Calculations on 1T-silicon ditelluride (+1% strain applied along the [11-20] axis) with r2SCAN+D3(BJ) yield a mean atomic volume of 27.8 A^3/atom.
Calculations on magnesium telluride (R-3m) with rev-vdW-DF2 yield a mean atomic volume of 33.0 A^3/atom. Measurements on MgTe (P63mc) find a volume of 32.42 Å³/atom (diffraction).
Calculations on Cd2GeSiAs4 (I-4) (P = 6 GPa) with HSE yield a mean atomic volume of 22.8 A^3/atom.
Calculations on TiMo2Ru (Immm) with PET-MAD-S 1.6 (machine-learned potential) yield a mean atomic volume of 15.2 A^3/atom.
With PET-OMAD-S (machine-learned potential), we obtain for Cu2ZrP2 (P-3m1) a mean atomic volume of 15.0 A^3/atom.
With GGA-PBEsol, we obtain for Ga7As4Sb3 (R3m) (P = 2 GPa) a mean atomic volume of 24.4 A^3/atom.
Calculations on Sn3S2Se4 (P3m1) with optB88-vdW yield a mean atomic volume of 26.1 A^3/atom.
With DFT-LDA, we obtain for wurtzite cadmium telluride (+3% (11-20) biaxial strain) a mean atomic volume of 34.2 A^3/atom. When unstrained CdTe (F-43m) is measured, the volume is 34.01 Å³/atom (diffraction).
Calculations on ordered GaP0.2Sb0.8 (I-4) with r²SCAN yield a mean atomic volume of 26.8 A^3/atom.
Calculations on ordered Hf0.5Zr1.5Ni (P4mm) with r2SCAN+rVV10 yield a mean atomic volume of 18.1 A^3/atom.
With r²SCAN, we obtain for Ta2NbVN4 (Pmm2) a mean atomic volume of 10.3 A^3/atom.
Calculations on vacancy-ordered double perovskite rubidium hexabromopalladate with GGA-PBEsol yield a mean atomic volume of 30.5 A^3/atom. When it is measured, the volume is 27.94 Å³/atom (diffraction).
With SOGGA11, we obtain for Y2Zr2GeSi (P4mm) a mean atomic volume of 23.8 A^3/atom.
With PET-OMAD-S (machine-learned potential), we obtain for PdIn (Pm-3m) a mean atomic volume of 17.1 A^3/atom.
With SCAN+rVV10, we obtain for BaPt4Cd (F-43m) a mean atomic volume of 18.8 A^3/atom.
Calculations on AgAl3 (Pmmm) with r²SCAN yield a mean atomic volume of 16.4 A^3/atom.